compound; symmetry; case; theory; computed band gap [eV]; measured
Rb₃Ti₃O(PO₄)₃(P₂O₇); No. 29; at the r2SCAN geometry; PBEsol-1/2; 4.02; band gap 3.54 eV (orthorhombic, UV-Vis diffuse reflectance)